DFT results

formula; space group; case; functional; V/N [A^3/atom]; experiment
cubic BP; -; -1.2% biaxial strain in the (110) plane; PBEsol; 11.3; unstrained BP (F-43m): volume = 11.77 Å³/atom (diffraction)
I1 Sb1 Si1; P3m1; -; LDA; 27.4; -
intermetallic Fe8Co7Ni; P4/mmm; +0.5% biaxial strain in the (001) plane; EAM (force field); 11.4; -
C1 Ca1 O3; Pnma; +1.6% biaxial strain in the (001) plane; SevenNet-0+D3(BJ) (machine-learned potential); 12.6; unstrained C1 Ca1 O3 (Pnma): volume = 11.35 Å³/atom (diffraction)